Within rev-vdW-DF2, rock-salt PbSe (space group Fm-3m) is found to have a volume of 29.4 Å³/atom. In experiments on it, the volume is 28.71 Å³/atom (diffraction).
Within DFT-PBE, ordered Zr0.25Ti0.75O2 (space group P1) is found to have a volume of 10.7 Å³/atom.
Within SevenNet-0 (machine-learned potential), WMoCuAl5 (space group P4/mmm) is found to have a volume of 14.8 Å³/atom.
Within DFT-PBE, TmFeGe (space group Pmc21) is found to have a volume of 17.9 Å³/atom.